compound; symmetry; system; theory; remark; result; expt.
Li2O; Pnma; -; hybrid DFT (HSE06); -; calculated E_g^dir 7.522 eV; -
HfCdN2; I-42d, tetragonal; -; MS-B86bl; -; calculated E_g^dir 2.296 eV; -
SnGeSi4; I-4m2, tetragonal; biaxially strained by -1.5% in the (001) plane; DFT (LDA); doubtful: the gap is so narrow that the bands may be crossed or inverted; calculated E_g^dir 0.225 eV; -
SrLiNaSiO4; I-4, tetragonal; biaxially strained by -2% in the (001) plane; evGW0@r²SCAN; -; calculated E_g^dir 8.001 eV; -
ordered K1.5Na0.5O; P-4m2, tetragonal; -; hybrid DFT (HSE06); -; calculated E_g^dir 3.076 eV; -
PtSn2S3Se3; Cm, monoclinic; -; DFT (LDA); doubtful: it relaxed to a cell whose proportions differ from the given one's by over 8%; calculated E_g^dir 0.664 eV; -
LuBaO6I; P312, trigonal; biaxially strained by +3% in the (0001) plane; hybrid DFT (HSE06); -; "calculated E_g^dir 4.000 eV; E_strained − E_unstrained 20.23 meV atom⁻¹; average in-plane normal stress (+ tensile, − compressive) 6.420 GPa"; -
vanadium pentoxide (V2O5); P-1, triclinic; uniaxial strain ε = +1% along [100]; HSE06+D3(BJ); -; "calculated E_g^dir 3.628 eV; E_strained − E_unstrained 0.122 meV atom⁻¹; uniaxial tensile stress (negative in compression) 0.360 GPa"; unstrained V2O5 (Pmmn): smallest direct gap = 2.3 eV (powder, diffuse reflectance)
AgGaCl3Br; P1; -2% uniaxial strain along [100]; hybrid DFT (HSE06); -; calculated E_g^dir 4.721 eV; -
In3AlAs3Sb; Pmm2; -; sX-LDA; doubtful: the gap is so narrow that the bands may be crossed or inverted; calculated E_g^dir 0.153 eV; -
Ge2N2O; Imm2, orthorhombic; +1.6% (001) biaxial strain, out-of-plane dimension fixed; hybrid DFT (HSE06); -; calculated E_g^dir 4.245 eV; -
Lu2SrS2H4; I4/mmm, tetragonal; -; r²SCAN0; -; calculated E_g^dir 3.656 eV; -
FeC4O4; Ibam, orthorhombic; -; r²SCAN+rVV10+SOC; -; calculated E_g^dir 2.437 eV; -
Hf2SnSiO8; Cmm2; -; hybrid DFT (HSE06); -; calculated E_g^dir 4.814 eV; -
HgZnSeTe; P3m1, trigonal; biaxially strained by +3% in the (001) plane; B1WC; -; calculated E_g^dir 0.245 eV; -
GaAl2N3; I4/mmm; at 5 GPa; hybrid DFT (HSE06); -; calculated E_g^dir 5.213 eV; GaAl2N3 (alloy, P63mc): band gap = 4.87 eV (film, optical transmittance and reflectance)
GaSrAs; P3m1, trigonal; -; hybrid DFT (HSE06); -; calculated E_g^dir 0.913 eV; -
MgLaAsO; P4/nmm, tetragonal; -; rMGGAC; -; calculated E_g^dir 2.043 eV; -
ordered BaS0.5Se0.5; R-3m, rhombohedral; uniaxial strain ε = -2.4% along [0001]; hybrid DFT (HSE06); -; "calculated E_g^dir 3.130 eV; E_strained − E_unstrained 2.958 meV atom⁻¹; uniaxial tensile stress (negative in compression) -1.082 GPa"; -
ScGaN2; Cm; -; DD-r²SCANH; -; calculated E_g^dir 3.384 eV; -
gallium arsenate (GaAsO4); Cmmm, orthorhombic; lattice fixed to that of AlAsO4; ωB97X; -; calculated E_g^dir 8.809 eV; -
ThTlInF6; P-6; +3% biaxial strain in the (0001) plane, other dimensions held; DFT (r2SCAN); -; calculated E_g^dir 2.929 eV; -
Ga2AlPAs2; I-4m2, tetragonal; -; DFT (PBEsol); -; calculated E_g^dir 1.268 eV; -
YInSc3N5; R3m, rhombohedral; -; B1WC; -; calculated E_g^dir 2.394 eV; -
SrBaPCl; R3m, rhombohedral; -; hybrid DFT (HSE06); -; calculated E_g^dir 2.187 eV; -
SnGeSeTe; R3m, rhombohedral; -; HISS; -; calculated E_g^dir 0.845 eV; -
wurtzite indium arsenide; -; uniaxial strain ε = +1.6% along [0001]; hybrid DFT (HSE06); -; calculated E_g^dir 0.328 eV; InAs (wurtzite, P63mc): band gap = 0.48 eV (nanostructure, 10 K, polarized photocurrent spectroscopy)
Al2ScN3; I-4m2, tetragonal; -; DD-r²SCANH; -; calculated E_g^dir 4.157 eV; -
AlInCdSe3Te; P1, triclinic; uniaxial strain ε = +2.4% along [100]; hybrid DFT (HSE06); -; calculated E_g^dir 2.140 eV; -
Ga2Se2Te; I41md, tetragonal; under uniaxial strain of -3% in the [001] direction, other dimensions fixed; hybrid DFT (HSE06); -; calculated E_g^dir 2.792 eV; -
Al4NP2Sb; P-4m2, tetragonal; -; hybrid DFT (HSE06); -; "calculated E_g^dir 0.796 eV; isotropic shear modulus μ (Hill approximation) 49.60 GPa; E_VRH 126.5 GPa; elastic modulus C11 174.9 GPa; elastic modulus C12 55.71 GPa; elastic modulus C13 68.70 GPa"; -
Pb3Mg2S3Se2; R-3m, rhombohedral; +2% (10-10) biaxial strain, out-of-plane dimension fixed; DFT (PBEsol); -; calculated E_g^dir 0.804 eV; -